Task: estimate the r²SCAN result for S_Sb (next to 2 B) in In2BSb3 (No. 119) (1 in every 15 substituted).
Answer: lattice parameter c 18.75 Å and relative variation of the volume per atom -0.077 %

Q: What does r²SCAN give for Hf3Ru2NiGa2Al (No. 38)?
A: The volume is 16.1 Å³/atom.

Q: What does SevenNet-0 (machine-learned potential) give for the Ti4Al5 (110) surface (No. 139) (18.3 Å thick)?
A: The E_surf is 1.63 J m-2.

Q: What does TASK give for a neutral Sb vacancy in In3Al3As4Sb2 (C222) (24-atom cell)?
A: The calculated largest energy gap near the Fermi level is 0.428 eV and the calculated highest occupied to lowest unoccupied eigenvalue gap is 0.000 eV.

Q: What does r2SCAN+SOC give for the ZnSnSbBi (11-20) surface (No. 160) (4.5 Å thick)?
A: The calculated E_g^dir is 0.657 eV.

Task: estimate the r2SCAN+D3(BJ) result for Ti substituting for Al in RuAl2 (I4/mmm) (1 in 18).
Answer: calculated highest occupied to lowest unoccupied eigenvalue gap 0.000 eV

Task: estimate the DFT-LDA result for Ti2Pt3Se10 (C2/m).
Answer: N(E) within ~0.4 eV of E_F 0.316 states/eV per atom

Q: What does HSE give for CaWO4 (No. 13)?
A: The minimum nearest-neighbour distance is 1.773 Å.

Task: estimate the GW (G0W0 from r2SCAN) result for MgBeSi2P4 (No. 82).
Answer: calculated largest energy gap near the Fermi level 2.067 eV and calculated highest occupied to lowest unoccupied eigenvalue gap 2.067 eV

Task: estimate the r2SCAN+rVV10 result for the (110) surface of RbKMnF6 (F-43m) (11.8 Å film) (remark: doubtful: it includes the strain energy of another functional's geometry).
Answer: E_surf 0.25 J m-2

Task: estimate the r2SCAN+rVV10 result for a two-dimensional crystal of ordered MoSe1.5Te0.5 (No. 6) (1 monolayer) (remark: doubtful).
Answer: electron affinity (EA) 5.29 eV

Task: estimate the HISS result for Sb substituting for Te in K2PtTe2 (C2/m) (1 in 14).
Answer: calculated largest energy gap near the Fermi level 0.914 eV, calculated highest occupied to lowest unoccupied eigenvalue gap 0.914 eV, M_tot per cell 1 μB and maximum site-projected spin moment 0.290 μB

Task: estimate the MACE-MPA-0 (machine-learned potential) result for La2YScO6 (No. 146).
Answer: volume 15.4 Å³/atom

Q: What does GGA-PBEsol give for Cu substituting for Ir in Nb3Ir (Pm-3n) (1 in 8)?
A: The energy of substitution is 2.04 eV.

Task: estimate the evGW@r2SCAN result for a neutral Te-on-Se antisite in Ca4Te3Se (Pm-3m) (32-atom cell).
Answer: calculated largest energy gap near the Fermi level 3.146 eV and calculated highest occupied to lowest unoccupied eigenvalue gap 3.146 eV

Q: What does DFT-LDA give for GeBi4Te7 (No. 164)?
A: The calculated largest energy gap near the Fermi level is 0.475 eV and the calculated highest occupied to lowest unoccupied eigenvalue gap is 0.475 eV.
In experiments on it, the band gap is 0.21 eV (powder, temperature dependence of resistivity in the intrinsic region).

Q: What does r²SCAN give for the ordered YPt2In0.5Al0.5 (10-10) surface (No. 164) (7.7 Å thick)?
A: The WF is 3.85 eV.

Task: estimate the r²SCAN result for CaPb2 (No. 62).
Answer: volume 30.9 Å³/atom

Q: What does MS0 give for Ba2IrO4 (I4/mmm)?
A: The calculated band-gap energy is 0.00 eV.
Measurements on Ba2IrO4 (I4/mmm) find a band gap of 0.11 eV (film, 295 K, optical absorption edge).

Task: estimate the RPA@PBEsol result for Ti3Ni5 (No. 38) (remark: doubtful: it includes the strain energy of another functional's geometry).
Answer: ΔE_mix vs. P63/mmc Ti and P63/mmc Ni -342.3 meV atom⁻¹

Q: What does HSE give for ZnCu3Sn3SiP8 (No. 5) (remark: doubtful: it includes the strain energy of another functional's geometry)?
A: The formation energy per atom is -0.04 eV/atom.

Task: estimate the r²SCAN result for SrVCoP2 (No. 119) (remark: doubtful: it includes the strain energy of another functional's geometry).
Answer: formation energy per atom -0.91 eV/atom

Q: What does SOGGA give for K_Ba in BaPtBi (No. 187) (1 in every 8 substituted)?
A: The energy of substitution is 1.88 eV.

Task: estimate the r2SCAN+rVV10 result for S substituting for O (site 3 of 6) in CuI2O6 (P21) (1 in 24) (remark: doubtful: it includes the strain energy of another functional's geometry).
Answer: energy of substitution 2.14 eV

Task: estimate the PBEsol+DMFT result for Ta substituting for W (site 2 of 3) in W3MoCrN5 (P3m1) (1 in 12).
Answer: largest paramagnetic-state d-shell local moment at long times 1.824 μB and largest instantaneous d-shell magnetic moment 2.607 μB

Task: estimate the r²SCAN result for PtPdTe3Se (No. 156).
Answer: N(E) within ~0.2 eV of E_F 0.469 states/eV per atom

Q: What does MACE-MPA-0+D3(BJ) (machine-learned potential) give for BaPdO3 (No. 12)?
A: The formation energy per atom is -1.60 eV/atom.

Task: estimate the HSE12s+SOC result for the PbSnO3 (11-20) surface (No. 148) (8.2 Å thick).
Answer: valence band maximum below the vacuum level 7.13 eV

Task: estimate the r²SCAN result for Cr substituting for Au in Au (Im-3m) (12.5% Cr).
Answer: N(E) within ~0.4 eV of E_F 0.340 states/eV per atom, DOS spin polarization near E_F 26.27 %, M_tot per cell 4.356 μB and maximum site-projected spin moment 4.009 μB

Task: estimate the r2SCAN+D3(BJ)-ATM result for the MgO2 (110) surface (No. 205) (3.4 Å thick).
Answer: E_surf 1.69 J m-2

Q: What does GGA-PBEsol give for Hf substituting for Mo (8-fold site) in Mo6Cr7 (R-3m) (1 in 24)?
A: The N(E) within ~0.4 eV of E_F is 1.114 states/eV per atom.

Task: estimate the PBEsol+U result for a (001) film of Ni4ZnO5 (about 7 Å thick ({110} on the underlying cubic axes)) (remark: not the ground state).
Answer: total magnetic moment per atom 0.80 μ_B/atom